DFT results

We ran optB88-vdW on SnPbRb2F6 [P4/mmm] and found that its theoretical band gap is 2.16 eV.

We ran DFT (PBEsol) on AlGaIn2N4 [Aem2] (remark: doubtful: it relaxed to a cell whose proportions differ from the given one's by over 8%) and found that its theoretical band gap is 0.90 eV.

When V3Ag2S6Te [P-62m] (-2.4% [1-100] uniaxial strain) is calculated with MS2, the theoretical band gap is 0.00 eV.

When copper indium diselenide [Amm2] is calculated with PBE+D3(BJ)+U, the theoretical band gap is 0.00 eV. In the lab, CuInSe2 (phase not stated) shows a band gap of 1.05 eV (direct, low temperature).

We ran PBEsol+U on Ti2ZrSr3O9 [P4/mmm] and found that its theoretical band gap is 2.06 eV.

We ran HSE06@PBE on cubic barium zirconate [Pm-3m] and found that its theoretical band gap is 4.99 eV. Measurements on it find a band gap of 5.0 eV (perovskite, powder, optical spectroscopy).

We ran GW (G0W0@PBEsol) on B2NP [Pmm2] (at 1.5 gigapascals) and found that its theoretical band gap is 1.91 eV.

When cubic zirconium dihydride is calculated with rSCAN, the theoretical band gap is 0.00 eV.

When alpha-silicon nitride ((11-20) biaxial strain, ε = +1.5%) is calculated with GFN1-xTB (tight binding), the theoretical band gap is 4.73 eV. In experiments on unstrained Si3N4 (P31c), the optical gap is 5.6 eV (powder, diffuse reflectance edge).

When AlBNSb [P-6m2] is calculated with HSE06 hybrid DFT, the theoretical band gap is 0.00 eV.

We ran HSE06 hybrid DFT on Bi5SbSe6 [P3m1] (+6.75% shear strain between [1-100] and [0001]) and found that its theoretical band gap is 0.19 eV.

When AgNaCl2 [P4/mmm] is calculated with HSE06@PBE, the theoretical band gap is 2.79 eV.